Task: estimate the r²SCAN+rVV10 result for hexagonal H3 Mg1 Na1 [P63/mmc, hexagonal].
Answer: ΔH_f -0.2 eV per atom
In experiments on H3 Mg1 Na1 (Pnma), the formation enthalpy is -145 kJ/mol (from hydrogen's equilibrium pressures).

Task: estimate the vdW-DF3-opt2 result for trigonal H3 Li2 N1 Te1 [P3m1, trigonal].
Answer: volume 16 Å³/atom

Q: What does r2SCAN give for orthorhombic Al4 Mn3 [Immm, orthorhombic]?
A: The shear modulus of elasticity is 65 GPa and the tensile modulus is 150 GPa.

Q: What does r2SCAN give for a neutral vacant Co site in orthorhombic Co3 Ga5 Ni4 [Pmm2, orthorhombic] (Co-rich conditions)?
A: The ΔE_f is 0.3 eV.

Task: estimate the r2SCAN result for tetragonal Hf16 Mg15 N32 Zr1 [P-4m2, tetragonal].
Answer: ρ 8.74 g cm⁻³, decomposition energy (negative if stable) 7 meV atom⁻¹, energy of cohesion 6.17 eV per atom and DOS(E_F) 0.08 per eV per atom

Q: What does HSE06 give for trigonal N2 O6 Sr9 [P-31m, trigonal]?
A: The ΔH_f is -2.0 eV per atom.

Q: What does r2SCAN give for Cs2Na10Pt13Cu10 [C2/m]?
A: The ρ is 9.16 g cm⁻³, the decomposition energy (negative if stable) is 46 meV atom⁻¹, the energy of cohesion is 3.80 eV per atom and the DOS(E_F) is 0.28 per eV per atom.

Q: What does r²SCAN+rVV10 give for Mg4Rh7Sb6 [Im-3m]?
A: The decomposition energy (negative if stable) is 34 meV atom⁻¹ and the DOS(E_F) is 0.26 per eV per atom.

Task: estimate the r²SCAN+rVV10 result for orthorhombic Cs2 Te3 Ti1 [Cmcm, orthorhombic].
Answer: shear modulus of elasticity 6 GPa and tensile modulus 17 GPa

Task: estimate the r2SCAN result for rhombohedral Te11 Zr10(0001) surface [R3m, rhombohedral].
Answer: WF 4.8 eV

Q: What does HSE06 give for trigonal Bi2 Ca1 O6 [P-31m, trigonal]?
A: The computed minimum direct energy gap is 2.83 eV and the bandgap calculated with spin–orbit coupling (SOC) is 2.69 eV.

Q: What does r2SCAN give for triclinic Ba2 Ce1 N6 Ti2 Y1 [P-1, triclinic]?
A: The volume is 17 Å³/atom.